r2SCAN gives orthorhombic V$_{12}$CrSi$_3$ in Pmmm (remark: the magnetic order is undecided) a largest atom-resolved magnetic moment of 1.17 Bohr magnetons, a μ$_{0M}$ of 0.06 T, a spin polarization ratio at the Fermi energy (absolute value) of 14 % and a lowest energy among non-FM spin configurations, referenced to FM of 8 meV per magnetic atom.
r2SCAN predicts that NaSr3 in Pm-3m (remark: the magnetic order is undecided) has a largest atom-resolved magnetic moment of 0.04 Bohr magnetons, a μ$_{0M}$ of 0.02 T, a spin polarization ratio at the Fermi energy (absolute value) of 17 % and a lowest energy among non-FM spin configurations, referenced to FM of 0.0 meV per magnetic atom.
r2SCAN+U gives trigonal BaCo$_2$(AsO$_4$)$_2$ in P$\bar{3}$ a largest atom-resolved magnetic moment of 2.49 Bohr magnetons, a μ$_{0M}$ of 0.00 T and a lowest energy among non-FM spin configurations, referenced to FM of -2 meV per magnetic atom. Measurements on BaCo2(AsO4)2 (R-3) find an ordered moment of 2.5 μB (single crystal, for Co, 1.8 K, VSM).
r2SCAN predicts that La5Sn4 in Cmce (remark: the magnetic order is undecided) has a largest atom-resolved magnetic moment of 0.12 Bohr magnetons, a μ$_{0M}$ of 0.03 T and a spin polarization ratio at the Fermi energy (absolute value) of 36 %.
r2SCAN+U predicts that monoclinic Ca$_2$GeVO$_6$ in P2$_1$/c has a largest atom-resolved magnetic moment of 0.80 Bohr magnetons, a μ$_{0M}$ of 0.11 T and a lowest energy among non-FM spin configurations, referenced to FM of 3 meV per magnetic atom.
r2SCAN+U predicts that tetragonal LuCu$_2$O$_4$ in I4$_1$/a has a largest atom-resolved magnetic moment of 0.64 Bohr magnetons.
r2SCAN predicts that cubic TiV$_6$Cr in Pm$\bar{3}$ has a largest atom-resolved magnetic moment of 2.22 Bohr magnetons, a μ$_{0M}$ of 0.01 T, a spin polarization ratio at the Fermi energy (absolute value) of 5 % and a lowest energy among non-FM spin configurations, referenced to FM of 97 meV per magnetic atom.
r2SCAN gives infinite-layer NdNiO$_2$ (remark: 4f moments left out) a largest atom-resolved magnetic moment of 0.98 Bohr magnetons, a μ$_{0M}$ of 0.00 T, a spin polarization ratio at the Fermi energy (absolute value) of 0.00 % and a lowest energy among non-FM spin configurations, referenced to FM of -65 meV per magnetic atom.